Crystal  Symmetry  System  Method  Remark  Result  observed
WP2  C2/m  -3% uniaxial strain along [100]  PBEsol  -  cell volume per atom 14.2 A^3/atom  unstrained WP2 (C2/m): volume = 14.60 Å³/atom (diffraction)
Au$_{2}$CoS$_{4}$Sn  I$\bar{4}$2m  -  r2SCAN+rVV10  -  cell volume per atom 21.2 A^3/atom  -
InY$_{2}$Zn  P4/mmm  -2.4% axial strain in the [001] direction  HSE06  -  cell volume per atom 24.4 A^3/atom  -
Zn5S2SeTe2  I-4m2  -  Stillinger-Weber (force field)  -  lowest optical phonon frequency at Γ (imaginary shown as negative) 59.04 cm^-1  -
CGaHfTi  P$\bar{3}$m1  -  r2SCAN  -  cell volume per atom 15.0 A^3/atom  -
YAgSe2  P-421m  -  PET-MAD-S 1.6 (machine-learned potential)  -  cell volume per atom 24.6 A^3/atom  -
Ga$_{2}$Pt$_{2}$SrY  P$\bar{3}$m1  -  PBEsol  without LO-TO splitting  highest phonon wavenumber at q = 0 (without LO–TO splitting) 210 cm^-1  -
Mg2GeO4  I-42m  -  PBEsol  -  cell volume per atom 13.4 A^3/atom  Mg2GeO4 (Fd-3m): volume = 10.01 Å³/atom (diffraction)
CoH$_{6}$La  R$\bar{3}$m  (0001) biaxial strain, ε = -1%  PBEsol  -  ΔE vs. the undeformed cell 1.027 meV/atom; mean in-plane stress (negative in compression) -1.827 GPa  -
Cu$_{2}$In  C2/c  (010) biaxial strain, ε = -1.2%  r2SCAN  -  cell volume per atom 14.6 A^3/atom  -
BaLiSScSe$_{2}$  Cmcm  (100) biaxial strain, ε = +1%  r2SCAN  -  longest S–X distance (X = first-shell neighbor) 2.661 Å; out-of-plane strain ε$_{⊥}$ for the (100) orientation -0.583 %  -
HfRh2Cu  P4/mmm  -  r2SCAN  -  mass per unit volume 12.75 g/cm³; mean NN distance 2.704 Å; lattice constant a 4.006 Å; c-axis lattice parameter 3.633 Å; average nearest-neighbor distance at the 12-coordinate Hf site 2.747 Å  -
Al$_{7}$As$_{3}$P$_{2}$Sb$_{2}$  R3m  (10$\bar{1}$0) biaxial strain, ε = +3%  HSE06  -  computed direct band gap 0.863 eV; ΔE vs. the undeformed cell 19.19 meV/atom; mean in-plane stress (negative in compression) 4.142 GPa  -
AgCo$_{4}$Sn  F$\bar{4}$3m  -  TM  -  computed band gap E$_{g}$ 0.00 eV  -
inverse perovskite InLa$_{3}$O  -  -  WC  -  computed band gap E$_{g}$ 0.00 eV  band gap = 0 eV (perovskite, a metal, no gap)
Mo$_{3}$Nb$_{4}$Ta$_{2}$W$_{3}$  I4/mmm  -  PBEsol  -  formation enthalpy -0.11 eV per atom  -
Cd$_{3}$MgSe$_{6}$Zn$_{2}$  P3m1  (11$\bar{2}$0) biaxial strain, ε = +0.8%  PBEsol  -  ΔE vs. the undeformed cell 0.848 meV/atom; mean in-plane stress (negative in compression) 0.661 GPa  -
Pd3In  Pm-3m  +1.5% biaxial strain in the (111) plane  OFR2  -  density of states within about 0.2 eV of the Fermi energy 0.815 states/eV per atom; mean magnitude of the group velocity on the Fermi surface 3.524 10⁵ m/s; ΔE vs. the undeformed cell 5.576 meV/atom; mean in-plane stress (negative in compression) 3.691 GPa  -
BrClO$_{4}$Pb$_{2}$Sb$_{2}$  Amm2  -  LDA  -  bulk modulus K 63 GPa  -
In3GaAlN5  Cm  -  r2SCAN  -  mass per unit volume 6.272 g/cm³; mean NN distance 1.992 Å; lattice constant a 17.51 Å; lattice parameter b 3.351 Å; c-axis lattice parameter 4.797 Å; lattice angle β of the conventional cell 105.9 °  -
InN$_{4}$ScY$_{2}$  Cmmm  -3% axial strain in the [010] direction  r2SCAN  doubtful: two programs disagree under PBEsol  lowest optical phonon frequency at Γ (imaginary shown as negative) 79.50 cm^-1  -
HgPbS2  P-4m2  at 1.5 GPa  r2SCAN  -  computed band gap E$_{g}$ 0.72 eV  -
Ga$_{7}$N$_{3}$P$_{4}$  R3m  -  LDA  doubtful: it includes the strain energy of another functional's geometry  formation enthalpy -0.31 eV per atom  -
CaInRh$_{2}$Si  I4mm  under 5 GPa pressure  r2SCAN  -  density of states within about 0.2 eV of the Fermi energy 0.394 states/eV per atom  -